Calculated properties

MACE-MPA-0+D3(BJ) (machine-learned potential) run on TiNiSn (space group I-4m2), Au substituting for Ni, under +0.75% of biaxial strain in the (001) plane, 1 in 8 finished: ΔE_sub = 0.64 eV
DFT (PBE) run on Sc2AlGaO6 (space group R3, no. 146) finished: volume per atom = 10.6 A^3/atom
revPBE run on HfS2, neutral V_Hf in a sheet, 36-atom supercell finished: electron affinity χ = 4.97 eV
HSEsol run on SbAsP2 (space group P1, no. 1), 2D form, 1L finished: calculated lowest direct band-gap energy E_dir = 1.024 eV
DFT (PBEsol) run on AlGaP2 (space group Cm, no. 8) (remark: doubtful) finished: conduction-band effective mass = 0.24 m_e
DFT (PBEsol) run on Cd4Se3S (space group P-43m, no. 215) finished: mh* (harmonic average over directions) = 0.155 m_e, polycrystalline shear modulus in the Voigt-Reuss-Hill approximation = 15.77 GPa, modulus of elasticity (Hill average) = 43.14 GPa, enthalpy of mixing ΔH_mix from the F-43m end members CdSe and CdS = 4.107 meV/atom, isotropic Poisson ratio (VRH) = 0.368, polycrystalline longitudinal sound velocity = 3.716 km/s
PBE+D3(BJ) run on VSn2S6 (space group C2/m, no. 12) finished: net magnetic moment μ = 0.11 μ_B/atom
PBE+D3(BJ) run on NbMoS2Se2 (space group P3m1), Sb substituting for Mo, 1 in 4 (remark: doubtful: the cell isn't fully relaxed) finished: ΔE_sub = 4.14 eV
PBE+D3(BJ) run on WMoS3Te (space group P3m1), Br substituting for S (site 2 of 3), under +3% of biaxial strain in the (0001) plane (on the ordered crystal's own axes), 1 in 12 finished: lattice parameter a = 3.327 Å, unit cell dimension c = 12.44 Å, average of the 3 shortest interatomic distances from the doping site = 2.652 Å, ΔV_atom/V_atom = 0.376 %
DFT (PBEsol) run on MoFe2B4, film with its surfaces parallel to the (001) planes, ~12 Å thick, outermost Fe replaced by Co finished: net magnetic moment μ = 0.04 μ_B/atom
revPBE run on ZnSnCTe (11-20) (space group R3m, no. 160), 7.6 Å thick finished: valence band maximum below the vacuum level = 4.68 eV
DFT (LDA) run on InAlAsSb (space group P3m1), neutral As vacancy, 36-atom cell finished: mean density of states in a window of roughly ±0.4 eV centred on EF = 0.194 states/eV per atom
PET-OMAD-S (machine-learned potential) run on B6N3AsP2 (10-10) (space group P31m, no. 157), 13.0 Å thick finished: surface energy σ = -0.08 J/m^2
optB88-vdW run on wurtzite CdSe (space group P63mc, no. 186), Te_Se, sublattice concentration 1/18 (remark: doubtful: it includes the strain energy of another functional's geometry) finished: ΔE_sub = 0.56 eV
PET-MAD-S 1.6 (machine-learned potential) run on famatinite-type Cu3SbSe4, I_Se, sublattice concentration 1/16 finished: ΔE_sub = 0.29 eV
DFT (r2SCAN) run on Zr3Te2S (space group R32, no. 155) finished: formation energy = -1.21 eV/atom
DFT (LDA) run on CoAg (space group R-3m) finished: net magnetic moment μ = 0.81 μ_B/atom
DFT (PBEsol) run on PdNiGeSi (010) (space group P21/m, no. 11), 3.4 Å thick finished: workfunction = 4.64 eV
DFT (PBEsol) run on galena (PbS) (space group Fm-3m) finished: volume per atom = 25.7 A^3/atom [experiment: volume = 26.06 Å³/atom (250 K, diffraction)]
DFT (r2SCAN) run on ScAlO3 perovskite (001), 5.0 Å thick finished: electron affinity χ = 2.58 eV
DFT (PBE) run on TiNbGe4 (110) (space group F222, no. 22), 4.4 Å thick finished: surface energy σ = 1.57 J/m^2
DFT (LDA) run on Cd2AsBr (space group R3m, no. 160), 2D form, 2-layer stack (remark: doubtful) finished: workfunction = 4.83 eV
PW91 run on AuCuSn2 (space group Imm2), (010) surface, 10.7 Å film (remark: doubtful: it includes the strain energy of another functional's geometry) finished: surface energy σ = 1.06 J/m^2
DFT (r2SCAN) run on MnPd2 (space group Pnma, no. 62), neutral V_Pd (site 2 of 2), 24-atom supercell finished: average nearest-neighbor outward relaxation at the defect site = -0.031 Å, largest displacement magnitude among host-lattice atoms = 0.082 Å
DFT (PBEsol) run on CoAl (10-10) (space group R-3m, no. 166), 6.2 Å thick finished: calculated energy gap = 0.00 eV [experiment: bulk CoAl (Pm-3m): band gap = 0 eV (metallic, no gap)]
hybrid DFT (HSE06) run on Sn4Te5SSe2, 2D form (remark: doubtful: this k-mesh is coarse for a metal) finished: workfunction = 5.22 eV
DFT (r2SCAN) run on Ta3S2 (space group Aem2), W substituting for Ta (site 4 of 4), 1 in 24 finished: calculated gap between the highest occupied and lowest unoccupied levels = 0.000 eV
DFT (LDA) run on Al2NP (space group R-3m), (11-20) surface, 9.4 Å film (remark: doubtful: it includes the strain energy of another functional's geometry) finished: surface energy σ = 0.50 J/m^2
DFT (r2SCAN) run on Cu2As (100) (space group P4/nmm, no. 129), 9.4 Å thick finished: ⟨dNN⟩ = 2.419 Å, film thickness t from the outermost nuclear positions = 7.842 Å, minimum atomic pair distance r_min = 2.383 Å
DFT (PBEsol) run on AlNbO4 (space group Cmc21) finished: volume per atom = 11.9 A^3/atom
HSE06@PBE run on LiH (space group Fm-3m) finished: calculated energy gap = 4.02 eV
PET-MAD-S 1.6 (machine-learned potential) run on Ta2Sn4S10TeSe, 2D form finished: mixing energy relative to isostructural TaSn2S5Se and TaSn2S5Te sheets = -0.065 meV/atom